rutile niobium(IV) oxide by MACE-MPA-0 (machine-learned potential) => volume 12.2 Å³/atom; vs expt.: NbO2 (I41/a): volume 11.59 Å³/atom (diffraction)
BaPd2PAs (P4mm) by GGA-PBEsol => formation energy -0.80 eV/atom
CsLaTi2S6 (P-6m2), at 1.5 GPa by r2SCAN meta-GGA => density of states within about 0.2 eV of the Fermi level 0.221 states/eV per atom
Re2Se3Te (P3m1) by r2SCAN+rVV10 (remark: doubtful: it includes the strain energy of another functional's geometry) => formation energy -0.03 eV/atom
Hf2VN3 (P2/m), +1.2% biaxial strain in the (001) plane by GGA-PBEsol => net magnetic moment 0.24 μB/atom
Pt4SiGe3 (R3) by r2SCAN+rVV10 => density of states at the Fermi level 0.210 states/eV per atom
cubic perovskite caesium lead iodide by WC => volume 49.5 Å³/atom; vs expt.: CsPbI3 (Pnma): volume 44.39 Å³/atom (293 K, diffraction)
Tl2TeCl6 (Fm-3m), -2% uniaxial strain along [001] by DFT-LDA => mean electron effective mass 0.42 m_e